At the r²SCAN level, K₂Pb₂O₃ (space group I2₁3) shows an E_form of -1.4 eV atom⁻¹.
According to r²SCAN, Li2TiF6 (space group P-31m) has an E_form of -3.5 eV atom⁻¹.
According to r²SCAN, TiGeO₄ (space group Cmcm) has an E_form of -2.4 eV atom⁻¹.
At the r²SCAN+rVV10 level, MgIn₂Te₃ (space group Immm) shows an E_form of -0.6 eV atom⁻¹.
At the r²SCAN+D4 level, ZrRhBi (space group F-43m) shows an E_form of -0.8 eV atom⁻¹.
At the r²SCAN level, PaVB₂ (space group Pnma) shows an E_form of -0.5 eV atom⁻¹.
According to r²SCAN, K₂Al₂Sb₂O₇ (space group P-3m1) has an E_form of -2.3 eV atom⁻¹.
According to r²SCAN, IrPdP₆ (space group C2/m) has an E_form of -0.5 eV atom⁻¹.
According to r²SCAN, GdF₃ (space group Fm-3m) has an E_form of -4.2 eV atom⁻¹. When GdF3 (Pnma) is measured, the formation enthalpy is -1699 kJ/mol (298.15 K, calorimetry).
According to HSE, BaAlGeH (space group P3m1) has an E_form of -0.6 eV atom⁻¹.
At the r²SCAN+rVV10 level, BiAuO₂ (space group R-3m) shows an E_form of -0.7 eV atom⁻¹.
At the r²SCAN level, Ba₂PbBiO₆ (space group Fm-3m) shows an E_form of -2.0 eV atom⁻¹.
At the r²SCAN level, ZrO2 (space group Pnma) shows an E_form of -3.7 eV atom⁻¹. Experimentally, ZrO2 (phase not stated) has a formation enthalpy of -260 kcal/mol.
At the r²SCAN+rVV10 level, CaBiI (space group I4/mmm) shows an E_form of -1.2 eV atom⁻¹.
According to optB88-vdW, Tl2BaSe2 (space group R-3m) has an E_form of -1.1 eV atom⁻¹.
According to r²SCAN, K₂Au₃In (space group Pmma) has an E_form of -0.4 eV atom⁻¹.